Computed values

When a neutral missing mercury atom (v<sub>Hg</sub>) (site 3 of 3) in Hg<sub>5</sub>Cd<sub>2</sub>Te<sub>7</sub> (I-4m2) (28-atom cell, μ<sub>i</sub> = μ<sub>i</sub>(pure element)) is calculated with PBEsol, the formation energy E<sub>f</sub> is 1.68 eV. We ran PBEsol on Pt<sub>4</sub>Mo<sub>5</sub> (I4/mmm) (remark: without LO-TO splitting) and found that its highest-frequency Γ mode without LO–TO splitting is 238 cm-1. We ran PBEsol on the AlV<sub>4</sub>Se<sub>8</sub>(001) surface (F-43m) (15.1-Å-thick slab) and found that its surface energy per unit area is 0.35 J/m². We ran LDA on a neutral Ga vacancy (site 2 of 2) in GaAlP2 (Pmm2) (48-atom cell, from the pure elements) (remark: doubtful: it includes the strain energy of another functional's geometry) and found that its formation energy E<sub>f</sub> is 4.81 eV. When phosphorus replacing sulfur (P<sub>S</sub>) (site 3 of 4) in Zn<sub>3</sub>Hg<sub>2</sub>S<sub>4</sub>Se (Cm) (substitution level 1/20) is calculated with LDA (remark: doubtful: it includes the strain energy of another functional's geometry), the substitutional energy is 1.91 eV. When Sn<sub>4</sub>Pd (Ccce) is calculated with PET-OMat-S (machine-learned potential), the average volume per atom is 24.9 Å³/atom. In the lab, Sn4Pd (Ccce) shows a volume of 23.55 Å³/atom (diffraction). When silver replacing rhodium (Ag<sub>Rh</sub>) in InRh<sub>2</sub>Mg (Fm-3m) (substitution level 1/16) is calculated with PBEsol, the substitutional energy is 0.46 eV. When tantalum replacing tungsten (Ta<sub>W</sub>) (site 1 of 2) in MoW<sub>2</sub>NbS<sub>8</sub> (P1) (substitution level 1/6) is calculated with r2SCAN+D3(BJ), the substitutional energy is -0.74 eV. When lead replacing molybdenum (Pb<sub>Mo</sub>) in scheelite-type calcium molybdenum oxide (I4<sub>1</sub>/a) (substitution level 1/8) is calculated with SCAN+rVV10, the total magnetic moment per cell is 2.001 μB and the highest spin moment of any atom is 0.562 μB. We ran MACE-MPA-0 (machine-learned potential) on Pd<sub>3</sub>Pt<sub>4</sub>Ru (I4/mmm) (remark: without LO-TO splitting) and found that its highest-frequency Γ mode without LO–TO splitting is 192 cm-1. We ran r2SCAN+SOC on SmRbC<sub>2</sub>O<sub>6</sub> (C2/c) and found that its magnetic moment is 0.50 μ_B/atom. We ran r2SCAN on Ni<sub>2</sub>Pd<sub>2</sub>PtFe<sub>3</sub> (Cm) and found that its DOS within ~0.4 eV of E<sub>F</sub> is 0.660 states/eV per atom, its spin polarisation in the vicinity of the Fermi level is -60.21 % and its highest spin moment of any atom is 3.253 μB. We ran PBEsol on a neutral missing titanium atom (v<sub>Ti</sub>) (site 5 of 5) in Cu<sub>8</sub>WTi<sub>7</sub> (Amm2) (32-atom cell, μ<sub>i</sub> = μ<sub>i</sub>(pure element)) and found that its formation energy E<sub>f</sub> is 2.73 eV. We ran r2SCAN on the LaBS<sub>3</sub>(100) surface (P2<sub>1</sub>/m) (20.1-Å-thick slab) and found that its E<sub>vac</sub> − E<sub>VBM</sub> is 5.76 eV. When the (001) surface of Zr2TiO6 (P42/mnm) (14.1 Å film) is calculated with r2SCAN, the calculated electronic band gap is 2.99 eV. When Pd<sub>6</sub>Sc<sub>3</sub>In<sub>2</sub>Y (Immm) is calculated with PET-MAD-S 1.6 (machine-learned potential), the polycrystalline shear modulus in the Voigt-Reuss-Hill approximation is 32.17 GPa, the E<sub>Hill</sub> is 87.37 GPa, the max. Γ phonon freq. (computed cell) is 241.7 cm-1, the Poisson's ratio (Hill) is 0.358, the speed of sound (longitudinal, polycrystalline) is 4.182 km s⁻¹ and the transverse sound velocity v<sub>t</sub> of the polycrystalline aggregate is 1.968 km s⁻¹. When UNI (P4/nmm) is calculated with LDA, the highest spin moment of any atom is 1.785 μB. When Au substituting for Ir (site 1 of 2) in Ti6Ir7Al16 (Fm-3m) (1 in 7) is calculated with r2SCAN, the substitutional energy is 0.94 eV. We ran HSE06 on a neutral P vacancy in CoPTe (Pmn21) (24-atom cell) and found that its DOS within ~0.4 eV of E<sub>F</sub> is 0.197 states/eV per atom. When antimony replacing zirconium (Sb<sub>Zr</sub>) in TiZrTe<sub>4</sub> (P2/m) (substitution level 1/4) is calculated with r2SCAN+rVV10+SOC, the DOS within ~0.4 eV of E<sub>F</sub> is 0.317 states/eV per atom. We ran HSE06+D3 on a freestanding sheet of arsenic dioxide (Pnma) (thickness 1 layer) and found that its E<sub>vac</sub> − E<sub>CBM</sub> is 4.37 eV. When Mg<sub>5</sub>SrSe<sub>6</sub> (C2/m) is calculated with HSE06, the calculated electronic band gap is 3.08 eV. When tin replacing chromium (Sn<sub>Cr</sub>) (next to 2 Cr and 6 V) in Mn<sub>2</sub>Cr<sub>3</sub>V<sub>3</sub> (Pmmm) (substitution level 1/12) is calculated with SOGGA, the DOS within ~0.4 eV of E<sub>F</sub> is 0.668 states/eV per atom. We ran HISS on the (110) surface of orthorhombic PtSi (Pnma) (4.5 Å film) and found that its WF is 5.17 eV. In experiments on PtSi (Pnma), the work function is 4.97 eV.